First-principles data

At the HSE06 level, AgInOCl2 in #59 shows a computed direct band gap of 2.52 eV.

When Fe2AlB2 (Cmmm) is measured, the ordered moment is 1.22 μB (for Fe, 5 K, SQUID saturation magnetization per Fe atom) and the net moment is 0.48 μB/atom (at 2 K, by magnetometry, on a single crystal). At the r2SCAN level, Fe2AlB2 MAB phase shows a largest atomic magnetic moment of 1.56 μB, a magnetisation μ_0M of 0.77 T and an unsigned degree of spin polarisation at E_F of 77 %.